Calculated properties

With HSEsol, we obtain for Cl$_6$TeTl$_2$ [Fm-3m] (at 1 gigapascals) a computed band-gap energy of 2.96 eV.
With HSE06@PBE, we obtain for MgO$_2$Zn [P-4m2] (+1.5% (001) biaxial strain) a computed band-gap energy of 3.59 eV. In experiments on MgO2Zn (alloy, P63mc), the band gap is 4.5 eV (film).
Calculations on Mo$_3$NbW$_2$ [Cmm2] (-3% (010) biaxial strain) with revPBE yield a computed band-gap energy of 0.00 eV.
Calculations on Mo$_2$N$_2$TaW [P2$_1$/m] (uniaxial strain ε = +1.5% along [100]) with rev-vdW-DF2 yield a computed band-gap energy of 0.00 eV.
With HSEsol, we obtain for FeO$_6$Sr$_2$Ti [P4/mmm] (constrained to the Sr$_2$RuFeO$_6$ lattice) a computed band-gap energy of 0.00 eV.
With GLLB-SC, we obtain for rutile SnO2 [P42/mnm] (+1% biaxial strain in the (001) plane) a computed band-gap energy of 2.50 eV. As measured, SnO2 (P42/mnm) has a band gap of 3.5 eV (n-type electrode).
Calculations on Bi$_2$S$_3$ [Pnma] (uniaxial strain ε = +2% along [010]) with HSE06 hybrid DFT yield a computed band-gap energy of 1.77 eV. Experimentally, unstrained Bi2S3 (Pnma) has a band gap of 1.3 eV (direct).
With HSE06 hybrid DFT, we obtain for O$_4$SiTi [F-43m] (constrained to the SnSiO$_4$ lattice) a computed band-gap energy of 5.32 eV.
Calculations on alpha-BeCl$_2$ [Ibam] (+3.6% (001) biaxial strain) with HSE03 yield a computed band-gap energy of 7.65 eV.
With rVV10, we obtain for α-GeSe [Pnma] a computed band-gap energy of 0.83 eV. In experiments on it, the band gap is 1.0 eV (single crystal, optical absorption).
Calculations on MgSSeZn [R3m] with rSCAN yield a computed band-gap energy of 2.38 eV.
With GW (G₀W₀@PBE), we obtain for cubic SrTiO3 [Pm-3m] a computed band-gap energy of 3.31 eV. When SrTiO3 (Pm-3m) is measured, the band gap is 3.2 eV (bulk).